[HSE06 hybrid DFT] RbK3Se2O8 [P-3m1, no. 164]: calculated minimum direct band gap = 5.77 eV, calculated Eg^SOC = 5.77 eV
[HSE06 hybrid DFT] Pu4SrO12 [C2/m, no. 12]: calculated minimum direct band gap = 2.01 eV
[GW (G0W0@r2SCAN)] delafossite InAgO2 [R-3m, no. 166]: calculated minimum direct band gap = 2.73 eV, QP renormalization factor Z_VBM = 0.76, quasiparticle renormalization factor Z at the CBM = 0.81, calculated Eg^SOC = 1.83 eV, calculated smallest same-k valence-to-conduction gap with SOC = 2.70 eV [experiment: smallest direct gap 3.0 eV (3-layer polytype, powder, diffuse reflectance), band gap 2.1 eV (3-layer polytype, powder, diffuse reflectance)]
[HSE06 hybrid DFT] RhAgBaF6 [P312, no. 149]: calculated minimum direct band gap = 4.41 eV, calculated Eg^SOC = 4.34 eV
[HSE06 hybrid DFT] TiScMgS4 [Imma, no. 74]: calculated minimum direct band gap = 1.53 eV
[HSE06 hybrid DFT] ReRb2F6 [P-3m1, no. 164]: calculated minimum direct band gap = 4.18 eV
[HSE06 hybrid DFT] Na2KSbCl6 [R3, no. 146]: calculated minimum direct band gap = 4.51 eV, calculated Eg^SOC = 4.31 eV, calculated smallest same-k valence-to-conduction gap with SOC = 4.31 eV
[HSE06 hybrid DFT] Tl2Ag3P3O12 [C2/c, no. 15]: calculated minimum direct band gap = 2.10 eV, calculated Eg^SOC = 2.05 eV, calculated smallest same-k valence-to-conduction gap with SOC = 2.05 eV
[HSE06 hybrid DFT] β-Li3N [P6_3/mmc, no. 194]: calculated minimum direct band gap = 3.33 eV, calculated Eg^SOC = 2.27 eV [experiment: Li3N (P6/mmm): band gap 2.2 eV (300 K)]
[r2SCAN+rVV10] RuSrCsCl6 [P312, no. 149]: calculated minimum direct band gap = 0.71 eV
[HSE06 hybrid DFT] SnInKCl6 [P312, no. 149]: calculated minimum direct band gap = 4.03 eV, calculated Eg^SOC = 3.64 eV, calculated smallest same-k valence-to-conduction gap with SOC = 4.02 eV
[HSE06 hybrid DFT] V6Mg2Cu8BaO26 [Pm, no. 6]: calculated minimum direct band gap = 3.02 eV